According to AM05, Zr₃AlC₂N₂ [P3m1] has an electronic DOS in a window of about ±0.2 eV centered on the Fermi energy of 0.240 states/eV per atom.
According to GGA-PBEsol, CoFePt2 [I-4m2] (remark: not the ground state) has an electronic DOS in a window of about ±0.2 eV centered on the Fermi energy of 1.390 states/eV per atom, a mean Fermi velocity ⟨vF⟩ of 2.176 10⁵ m/s, a spin polarisation near the Fermi level of 17.43 %, a VRH shear modulus G of 88.24 GPa, a polycrystalline Young's modulus (Hill) of 237.2 GPa and an elastic constant C11 of 316.4 GPa.
According to HSE, IrPdMg₂ [Fm3̄m] has an electronic DOS in a window of about ±0.2 eV centered on the Fermi energy of 0.282 states/eV per atom and a mean Fermi velocity ⟨vF⟩ of 8.882 10⁵ m/s.
According to mBEEF, IrPdZnGa [F4̄3m] has an electronic DOS in a window of about ±0.2 eV centered on the Fermi energy of 0.370 states/eV per atom and a mean Fermi velocity ⟨vF⟩ of 6.348 10⁵ m/s.
At the r²SCAN level, Mn₃FeAl₄ [P4/mmm] (-1.5% biaxial strain parallel to (110)) (remark: doubtful: it relaxed to a cell whose proportions differ from the given one's by over 8%) shows an electronic DOS in a window of about ±0.2 eV centered on the Fermi energy of 0.455 states/eV per atom, a spin polarisation near the Fermi level of -40.88 %, a max. atomic spin moment ms of 2.686 μ_B, an E(ε) − E(0) of 19.02 meV/atom and a half-trace of the in-plane stress tensor (compression negative) of -5.298 GPa.
At the r²SCAN level, CoNi₂Ga [P4/mmm] shows an electronic DOS in a window of about ±0.2 eV centered on the Fermi energy of 0.586 states/eV per atom, a mean Fermi velocity ⟨vF⟩ of 2.855 10⁵ m/s, a spin polarisation near the Fermi level of -62.60 % and a max. atomic spin moment ms of 1.790 μ_B.
At the PBEsol+SOC level, Mo [P6/mmm] shows an electronic DOS in a window of about ±0.2 eV centered on the Fermi energy of 1.320 states/eV per atom and a mean Fermi velocity ⟨vF⟩ of 4.021 10⁵ m/s.
According to rev-vdW-DF2, NiGaO₃ [P6₃/mmc] (+1% biaxial strain parallel to (112̄0)) has an electronic DOS in a window of about ±0.2 eV centered on the Fermi energy of 0.263 states/eV per atom, a spin polarisation near the Fermi level of 98.74 % and a max. atomic spin moment ms of 0.751 μ_B.
According to rMS-RPBEl, Ba₃La [Fm3̄m] has an electronic DOS in a window of about ±0.2 eV centered on the Fermi energy of 1.167 states/eV per atom and a mean Fermi velocity ⟨vF⟩ of 3.015 10⁵ m/s.
At the vdW-DF-C09 level, BaMg2AgGe [I4mm] shows an electronic DOS in a window of about ±0.2 eV centered on the Fermi energy of 0.440 states/eV per atom.
According to optB88-vdW+SOC, MnCo₂Ge [Fm3̄m] (pressure: 2.5 GPa) has an electronic DOS in a window of about ±0.2 eV centered on the Fermi energy of 0.303 states/eV per atom, a max. atomic spin moment ms of 2.984 μ_B and a maximum absolute site-resolved orbital moment m_orb of 0.029 μ_B. Experimentally, MnCo2Ge (L21, Fm-3m) at ambient pressure has an ordered moment of 3.6 μB (for Mn).
At the AM05 level, TaNi₂Si₂ [I4/mmm] shows an electronic DOS in a window of about ±0.2 eV centered on the Fermi energy of 0.490 states/eV per atom.
At the HSE level, La3In2Ga [P-3m1] shows an electronic DOS in a window of about ±0.2 eV centered on the Fermi energy of 0.334 states/eV per atom.
At the OFR2 level, MgPt₅P [P4/mmm] shows an electronic DOS in a window of about ±0.2 eV centered on the Fermi energy of 0.424 states/eV per atom.
At the TM level, Co2GaGe [Fm-3m] (+1.5% biaxial strain in the (001) plane) shows an electronic DOS in a window of about ±0.2 eV centered on the Fermi energy of 0.361 states/eV per atom, a mean Fermi velocity ⟨vF⟩ of 5.411 10⁵ m/s, a spin polarisation near the Fermi level of 31.96 %, a max. atomic spin moment ms of 0.716 μ_B, an E(ε) − E(0) of 4.683 meV/atom and a half-trace of the in-plane stress tensor (compression negative) of 4.159 GPa.
According to GGA-PBEsol, YNiSi [P6̄m2] (in the unit cell of YAuSi) has an electronic DOS in a window of about ±0.2 eV centered on the Fermi energy of 0.733 states/eV per atom, a mean Fermi velocity ⟨vF⟩ of 3.975 10⁵ m/s, a max. atomic spin moment ms of 0.000 μ_B, a polarization-averaged intraband plasma energy of 4.278 eV, an in-plane Drude plasma frequency of 3.844 eV and a c-axis unscreened plasma energy of 5.035 eV.
At the TPSS level, SnGeN₂ [I4̄2d] shows an electronic DOS in a window of about ±0.2 eV centered on the Fermi energy of 0.063 states/eV per atom.
According to rSCAN, SrPtAs [P-6m2] has an electronic DOS in a window of about ±0.2 eV centered on the Fermi energy of 0.462 states/eV per atom and a mean Fermi velocity ⟨vF⟩ of 6.288 10⁵ m/s.
At the HSE level, Zn₃Ge [Pm3̄m] (in the unit cell of Cu₃Ge) shows an electronic DOS in a window of about ±0.2 eV centered on the Fermi energy of 0.223 states/eV per atom and a mean Fermi velocity ⟨vF⟩ of 16.09 10⁵ m/s.
At the GGA-PBEsol level, Sc₃C [R3̄m] shows an electronic DOS in a window of about ±0.2 eV centered on the Fermi energy of 1.262 states/eV per atom, a mean Fermi velocity ⟨vF⟩ of 1.476 10⁵ m/s, a VRH shear modulus G of 25.43 GPa, a polycrystalline Young's modulus (Hill) of 68.29 GPa, an elastic constant C11 of 152.1 GPa and an elastic constant C12 of 55.97 GPa.
According to GGA-PBEsol, Zr2WGe2Si4 [C222] (on the lattice of Ta2WGe2Si4) has an electronic DOS in a window of about ±0.2 eV centered on the Fermi energy of 0.226 states/eV per atom.
At the PBEsol+SOC level, NiPt [R3̄m] shows an electronic DOS in a window of about ±0.2 eV centered on the Fermi energy of 1.606 states/eV per atom, a max. atomic spin moment ms of 0.744 μ_B and a maximum absolute site-resolved orbital moment m_orb of 0.069 μ_B. Experimentally, Ni0.5Pt0.5 (alloy, Fm-3m) has an ordered moment of 0.28 μB (for Ni, magnetic diffuse neutron scattering).
According to HSE, NbZr₂TiN₄ [Pmm2] has an electronic DOS in a window of about ±0.2 eV centered on the Fermi energy of 0.330 states/eV per atom.
According to BEEF-vdW, Cs₂HgBr [Cmcm] (remark: doubtful) has an electronic DOS in a window of about ±0.2 eV centered on the Fermi energy of 0.545 states/eV per atom.